Calculated properties

1. AuLaSb₂ (space group P4/nmm): r2SCAN+rVV10 cell volume per atom 26 Å³/atom; vs lab value: volume = 25.66 Å³/atom (diffraction)
2. AuAgCs₃I₅ (space group Pnma): r2SCAN+rVV10 cell volume per atom 44 Å³/atom